tetragonal Ni3P; r2SCAN; energy of formation: -0.4 eV per atom [experiment: formation enthalpy = -52.4 kcal/mol, or -0.568 eV/atom (298 K)]
ZnBe2Te3 (Imm2), (010) surface; r2SCAN+rVV10; surface energy: 0.5 J/m²
Er2Fe3Ga (R-3m); r2SCAN; volume: 17 Å³ per atom
Mn2AlSi (I4/mmm); r2SCAN; lead of parallel spins with both orders on one structure: -74.9 meV per magnetic atom; change of the lead of parallel spins for each 1% more volume: -8.86 meV per magnetic atom; size of the moments with parallel spins over that in the opposed order: 0.86
HgGeTe (Pnma); r2SCAN+rVV10; density: 7.35 g/cm³; energy above competing phases: 66 meV/atom; cohesive energy: 2.48 eV/atom; states at Fermi level: 0.01 per eV per atom
full-Heusler Co2MnSn; PBEsol; energy of formation: -0.1 eV per atom [experiment: formation enthalpy = -62.5 kJ/mol (give or take 0.029, at 298 K, by direct synthesis calorimetry)]
pyrochlore La2Ti2O7 (Fd-3m), (331) surface; r2SCAN; surface energy: 1.0 J/m²
Ti3SbN (Cmcm), (130) surface; r2SCAN; work function: 3.9 eV
Li3TlCl6 (C2/m); r2SCAN; shear modulus: 13 GPa; Young's modulus: 33 GPa
BaCa2MgSi2O8 (P-3); r2SCAN; bulk modulus: 115 GPa
LiPbCl3 (Cmcm); r2SCAN; density: 4.71 g/cm³; energy above competing phases: 10 meV/atom; cohesive energy: 3.32 eV/atom
YRhGe2 (Immm); r2SCAN; density: 7.44 g/cm³; energy above competing phases: -13 meV/atom; cohesive energy: 5.23 eV/atom; states at Fermi level: 0.25 per eV per atom
ScGaO3 (P6_3cm); G0W0@r2SCAN; least direct gap by G0W0 from r2SCAN: 5.60 eV; excess of the least direct gap over the band gap by G0W0 from r2SCAN: 0.08 eV
Y2Ni4GeP3 (P4mm); r2SCAN; shear modulus: 84 GPa; Young's modulus: 211 GPa
alpha-GeSe (Pnma), (100) surface; r2SCAN+rVV10; ionization potential: 5.0 eV [experiment: ionisation energy = 5.12 eV (orthorhombic layered, (100) face, UPS)]
Ti3Se4 (P6_3/m); r2SCAN; bulk modulus: 56 GPa
Cs2KAsF6 (Fm-3m); AFQMC on cohesion (with the RPA's size correction); cohesive energy by AFQMC: 3.745 eV per atom; share of the cohesive energy that comes from correlation: 40 %
MnPdO4 (P2_1/c); r2SCAN+U; calculated least direct gap: 0.51 eV
SrTe2 (I4/mcm); r2SCAN+U+rVV10; net moment: 0.0 μB per atom
Ba2Sc2O5 (Ima2); diffusion Monte Carlo on cohesion (with LDA's fixed nodes, against r2SCAN+rVV10); correction by diffusion Monte Carlo to the cohesive energy: -0.21 eV per atom
Ca2HfO4 (Pbam); r2SCAN; density: 5.84 g/cm³; energy above competing phases: 3 meV/atom; cohesive energy: 6.65 eV/atom
SrLaZnRuO6 (P2_1); HSE06; calculated least direct gap: 2.74 eV
Hf2CoAs (P2_1/m), (111) surface; r2SCAN; surface energy: 1.6 J/m²
LaRhHg (Cmcm); r2SCAN; net moment: 0.0 μB per atom